formula, space group, system, measured, theory, remark, calculated Eg [eV]
BTe, Fmm2, -, -, M08-HX, "doubtful: the k-points may have missed a band edge, or a crossing of bands", 3.82
GaInSSe, R3m, ε_biax = -1.6% in the (0001) plane, -, HSE06+D3, -, 1.94
Pt2Ta2HfS10, C2/m, at 4.5 gigapascals, -, MS1, -, 0.00
NbW3S7Se, P3m1, -1.5% biaxial strain in the (0001) plane, -, r2SCAN+D3(BJ), -, 0.00
FeTi5, Cmmm, -, -, HSE12s, -, 0.00
InAgMg5, P4/mmm, -, -, DFT-PBEsol, -, 0.00
Gd2BaS3, C2/m, with the lattice vectors of BaGd2Se3, -, HISS, -, 0.00
TiRh4In3, I4/mmm, -, -, DFT-PBEsol, -, 0.00
Pt4Zr2HfAs4, I-42m, -, -, DFT-PBEsol, -, 0.23
Au2MgSiSe4, I-42m, -, -, mBEEF, -, 0.31
TaP, I4_1md, "ε_[110] = +0.8%, uniaxial", "unstrained TaP (I41md): band gap = 0 eV (metallic, no gap)", OFR2, -, 0.00
Nb2CuSb3, P-4m2, -, -, WC, -, 0.00
Sr2Se3, P-1, -, -, DFT (LDA), -, 1.02
GaVO4, Cmcm, +0.75% uniaxial strain along [100], -, DFT-HSE06, -, 4.80
Co2FeAl, Fm-3m, +2.4% biaxial strain in the (110) plane, -, DFT-HSE06, -, 0.00
AlSeCl7, P1, -, -, RS-DDH, -, 5.19
B5P2Bi2Sb, R3m, -, -, AM05, doubtful: the gap is so narrow that the bands may be crossed or inverted, 0.12
GeS2, P4_2/nmc, "ε_[001] = +2%, uniaxial", unstrained GeS2 (amorphous): optical gap = 3.15 eV, r2SCAN+D3(BJ), -, 1.55
Sn2GeSe3, C2/m, atomic ordering with Immm symmetry, -, WC, -, 0.00
MnPdCoFe3, P3m1, at 5 gigapascals, -, DFT-HSE06, -, 0.00
GeSiO4, Fdd2, "+3% strain along [001], no Poisson relaxation", -, r2SCAN0, -, 7.33
Pb2SrBaS4, P2/m, with the lattice vectors of BaSrPb2Se4, -, WC, -, 1.61
ilmenite-type ZnSiO3, R-3, -, -, TPSSh, -, 5.09
Ti6O, P-31m, ε_biax = -2.4% in the (11-20) plane, -, PBEsol+DMFT, -, 0.00
BeAs2, C2/c, -0.8% biaxial strain in the (001) plane, -, LAK, -, 0.88
Pt2RhRu3, P3m1, -, -, DFT-HSE06, -, 0.00
Ga3PtCd3Ge2, P-62m, -, -, DFT-HSE06, -, 0.00
Rb2AgLaCl6, Fm-3m, -0.75% biaxial strain in the (110) plane, -, HSE06@PBE, -, 4.83
Mg2Au5P2, P4/mmm, on the lattice of Mg2Pd5P2, -, DFT-r2SCAN, -, 0.00
ZrCdO3, R-3, -, -, HSE12s, -, 5.05
RbLaO2, R-3m, -, -, DFT-HSE06, -, 4.83
NiMn2PdPt2Ru2, C2/m, with the lattice vectors of Fe2Pt2PdMn2Ni, -, r2SCAN+rVV10, doubtful, 0.00